DFT results

When BiInO3 (Pnma) is calculated with HSE, the calculated minimum direct energy gap is 3.812 eV.
We ran rev-vdW-DF2 on CF4 (Cmc21, No. 36) (under an applied pressure of 3 GPa) and found that its calculated minimum direct energy gap is 9.571 eV.
We ran HSE06+D3(BJ) on Li2TiBr6 (P-31m, No. 162) and found that its calculated minimum direct energy gap is 2.584 eV and its hole effective mass mh* harmonically averaged over directions is 0.851 m_0.
We ran r²SCAN on CdAl2O4 (P21/m, No. 11) and found that its calculated minimum direct energy gap is 3.179 eV.
We ran WC on KAgO2 (Pmmm, No. 47) and found that its calculated minimum direct energy gap is 1.229 eV.
When Rb2K2HgP2 (R-3m, No. 166) is calculated with M06-2X, the calculated minimum direct energy gap is 3.048 eV.
When Sn3Cd3SSe5 (P3m1, No. 156) (lattice parameters set to Pb3Cd3SSe5 values) is calculated with HSE, the calculated minimum direct energy gap is 1.460 eV.
When C4H5NO4S (P-1, No. 2) is calculated with DFT-LDA, the calculated minimum direct energy gap is 3.491 eV.
We ran MN15-L on HfTiS2Se2 (P-3m1, No. 164) (under biaxial strain of +1% in the (0001) plane) (remark: doubtful: the gap is so narrow that the bands may be crossed or inverted) and found that its calculated minimum direct energy gap is 0.113 eV.
When C8H6N2O2Se4 (P-1, No. 2) (under biaxial strain of +1.6% in the (100) plane) is calculated with r2SCAN+D3(BJ), the calculated minimum direct energy gap is 0.914 eV.
When Al2B4PAs5 (Cm, No. 8) is calculated with r2SCAN0, the calculated minimum direct energy gap is 2.140 eV.
When RbKS5 (Cm, No. 8) (lattice parameters set to RbKSe5 values) is calculated with DFT-LDA, the calculated minimum direct energy gap is 1.090 eV.
When La2YIn3S6 (C2/m) (+2.25% biaxial strain in the (010) plane) is calculated with mBJ, the calculated minimum direct energy gap is 1.905 eV.
We ran M11 on rock-salt MgTe (+1% strain applied along the [001] axis) and found that its calculated minimum direct energy gap is 7.720 eV and its median photon energy hν for optical transitions is 10.35 eV. In the lab, unstrained MgTe (F-43m) shows a band gap of 3.5 eV (quoted in the Experimental column of Table 1).
We ran CAM-B3LYP on KNaSrCaCl6 (R3, No. 146) (lattice parameters set to KNaSrCaBr6 values) and found that its calculated minimum direct energy gap is 9.032 eV.
When Rb2KAg3Sb2 (R-3m, No. 166) (+2% (10-10) biaxial strain, out-of-plane dimension fixed) is calculated with HSE, the calculated minimum direct energy gap is 1.905 eV.